Computed values

crystal; symmetry; system; method; remark; result; expt.
CrGa; P213; -; MACE-MPA-0 (machine-learned potential); not the ground state; volume 14.5 Å³ per atom; CrGa (R-3m): volume = 13.78 Å³/atom (diffraction)
TiRh4Zn2Ge; P4/mmm; biaxially strained by +2% in the (001) plane; HSE06; -; "density of states within about 0.2 eV of the Fermi level 0.241 states/eV per atom; mean in-plane stress, positive in tension 4.374 GPa"; -
CuZrF6; P-3; -; HSE06+D3(BJ); -; magnetic moment 0.12 μB per atom; -
LaAu2Cd2; I4/mmm; -; HSE06; -; "elastic constant C33 130.0 GPa; elastic constant C44 28.78 GPa; Poisson's ratio (Hill average) 0.351; longitudinal speed of sound in a polycrystal 3.244 km/s; transverse speed of sound in a polycrystal 1.553 km/s; elastic Debye temperature 181.0 K"; -
C10H12N2O8Te2; P-1; -; MS2; doubtful: it includes the strain energy of another functional's geometry; formation energy -0.29 eV per atom; -
Ba2Pt2Pd2Sb3; I-4m2; -; r2SCAN; -; "elastic constant C33 135.5 GPa; elastic constant C44 31.11 GPa; Poisson's ratio (Hill average) 0.335; longitudinal speed of sound in a polycrystal 3.684 km/s; transverse speed of sound in a polycrystal 1.834 km/s; elastic Debye temperature 207.8 K"; -
NbMo3Se7Te; P3m1; -; r2SCAN+D3(BJ); -; density of states within about 0.4 eV of the Fermi level 0.252 states/eV per atom; -
C5H4Br2OS2; C2/c; at 4 GPa; HLE16; -; hole mass (harmonic mean over directions) 1.039 m_e; -
CrO2Cl2; P2_1; -; MACE-MPA-0+D3(BJ) (machine-learned potential); -; volume 21.6 Å³ per atom; -
Co2CuIn4; C2/m; cell parameters taken from Co2CuAl4; PBEsol; -; "density of states within about 0.2 eV of the Fermi level 0.627 states/eV per atom; spin polarisation near the Fermi level -35.20 %; largest spin moment on one atom 0.596 μB"; -
CoCuAl2; I4/mmm; -; r2SCAN; -; density of states within about 0.2 eV of the Fermi level 0.474 states/eV per atom; -
LiBa2AgP2; P-6m2; -; SevenNet-0 (machine-learned potential); -; bulk modulus 48 GPa; -